Simulation summary

compound  symmetry  system  method  volume per atom [Å^3/atom]  experiment
LiCdPO$_{4}$  I$\bar{4}$, no. 82  (110) plane strained biaxially by +0.8%  MACE-MPA-0 (machine-learned potential)  13.9  unstrained LiCdPO4 (Pna21): volume = 11.54 Å³/atom (diffraction)
InGa6ScN8  P-42m  -  DFT (PBE)  12.6  -
Cs$_{2}$PtC$_{2}$ (cesium platinum carbide)  P$\bar{3}$m1, no. 164  (10$\bar{1}$0) plane strained biaxially by -2.25%  AM05  28.5  unstrained Cs2PtC2 (P-3m1): volume = 28.71 Å³/atom (diffraction)
ferroelectric LiNbO3  R3c  -  DFT (PBEsol)  10.5  volume = 10.63 Å³/atom (293 K, diffraction)
Hf$_{3}$ZrTi$_{2}$N$_{6}$ (hafnium zirconium titanium nitride)  Pm, no. 6  -  DFT (PBE)  11.1  -
hcp Co  P6$_{3}$/mmc, no. 194  (0001) plane strained biaxially by +2%  MEAM (force field)  11.3  unstrained Co (P63/mmc): volume = 11.08 Å³/atom (diffraction)
W4S3Se5  P3m1  -  GFN1-xTB (tight binding)  18.0  -
AuReO$_{4}$ (gold rhenium oxide)  I4$_{1}$/a, no. 88  -  SevenNet-l3i5 (machine-learned potential)  15.2  -
MnFeNi2  Cmmm  -  DFT (PBEsol)  10.8  -
In2SbAs  P-4m2  -  DFT (r2SCAN)  31.8  -
Mo7CrN8  Cm  -1% biaxial strain in the (001) plane  DFT (PBE)  9.8  -
Cd$_{5}$HgSe$_{6}$ (cadmium mercury selenide)  Cm, no. 8  uniaxially strained by +1.2% along [100]  DFT (PBEsol)  28.5  -